Computed values

According to HSE06, orthorhombic Ir$_{2}$Ti$_{4}$Si$_{3}$Ge in Amm2, #38 has a volume of 14.7 Å³/atom.

According to r²SCAN, Ba3Ga2O6 in I4/mmm (at 20 GPa) has a volume of 13.5 Å³/atom.

At the PBEsol+DMFT level, trigonal Re$_{3}$TiS$_{4}$Se$_{4}$ in P3m1, #156 shows a largest lasting moment of a d shell in the paramagnet of 0.122 μB, a largest instantaneous moment of a d shell of 1.486 μB and a mass enhancement of the quasiparticles of 1.018.

According to r²SCAN, mawsonite (SnFe$_{2}$Cu$_{6}$S$_{8}$) (+1.5% biaxial strain in the (001) plane) (remark: not the ground state) has a density of states within about 0.4 eV of the Fermi level of 0.426 states/eV per atom, a spin polarisation near the Fermi level of 25.53 %, a largest spin moment on one atom of 3.281 μB, an energy relative to the unstrained cell of 2.317 meV/atom and a mean in-plane stress, positive in tension of 1.479 GPa.

According to HSE06, rhombohedral SnCdCl$_{6}$ in R-3, #148 has a bulk modulus of 23 GPa.

At the r²SCAN level, trigonal Al$_{2}$GaScO$_{6}$ in P-3m1, #164 (-3% uniaxial strain along [0001]) shows a lattice constant a of 3.167 Å, a lattice constant c of 11.31 Å, a density of 4.474 g/cm³, a mean distance to the nearest neighbour of 1.887 Å, a shortest distance from O to its first shell of neighbours of 1.828 Å and a longest distance from O to its first shell of neighbours of 2.092 Å.

At the PET-OMAD-S (machine-learned potential) level, tetragonal AlInZrHf in P4mm, #99 shows a bulk modulus of 106 GPa.

At the PBEsol+D3(BJ) level, rhombohedral Zn$_{4}$RbP$_{3}$ in R-3m, #166 shows a calculated band gap of 0.20 eV.

Experimentally, C4H5N3O2 (P1) at ambient pressure has a volume of 9.69 Å³/atom (105 K, diffraction). According to r2SCAN+D3(BJ), triclinic C$_{4}$H$_{5}$N$_{3}$O$_{2}$ in P1, #1 (at 6 GPa) has a volume of 7.6 Å³/atom.

According to PET-OMAD-S (machine-learned potential), ScHf2TaC4 in P2/m has a formation energy of -0.87 eV/atom.

According to r²SCAN, tetragonal AuSrO$_{2}$ in P4/mmm, #123 has an elastic constant C33 of 135.1 GPa, an elastic constant C44 of 25.30 GPa, a Poisson's ratio (Hill average) of 0.313, a longitudinal speed of sound in a polycrystal of 4.499 km/s, a transverse speed of sound in a polycrystal of 2.349 km/s and an elastic Debye temperature of 316.1 K.

At the PET-OMat-S (machine-learned potential) level, CaAg5AlGa in Cmcm shows a formation energy of -0.13 eV/atom.

At the HSE06 level, trigonal Zn$_{3}$STe$_{2}$ in P3m1, #156 (+1% uniaxial strain along [1-100]) shows a mean electron effective mass of 0.18 m_e.

At the PBEsol+SOC level, tetragonal GaY$_{4}$Mg$_{3}$ in P4/mmm, #123 shows a density of states within about 0.2 eV of the Fermi level of 1.008 states/eV per atom.

According to rVV10, monoclinic InNF in C2/m, #12 has a hole mass (harmonic mean over directions) of 1.999 m_e.

According to CHGNet 0.3.0 (machine-learned potential), tetragonal Ir$_{2}$ScHf in P4$_{2}$/mmc, #131 has a volume of 17.4 Å³/atom.